[vdW-DF3-opt2] L10 PtHg: longitudinal wave velocity v_l = 3.35 km s⁻¹, shear sound velocity = 1.39 km s⁻¹, characteristic Debye temperature Θ = 179 K [experiment: PtHg (tetragonal, P4/mmm): Debye temperature = 206 K (from recoil-free fraction, in two-phase PtHg/Hg2Pt sample, 199Hg Mössbauer spectroscopy)]
[r²SCAN] zinc-blende MgS: atomisation energy per atom = 3.97 eV atom⁻¹ [experiment: MgS (Fm-3m): cohesive energy = 4.04 eV per atom (with the zero-point energy taken out)]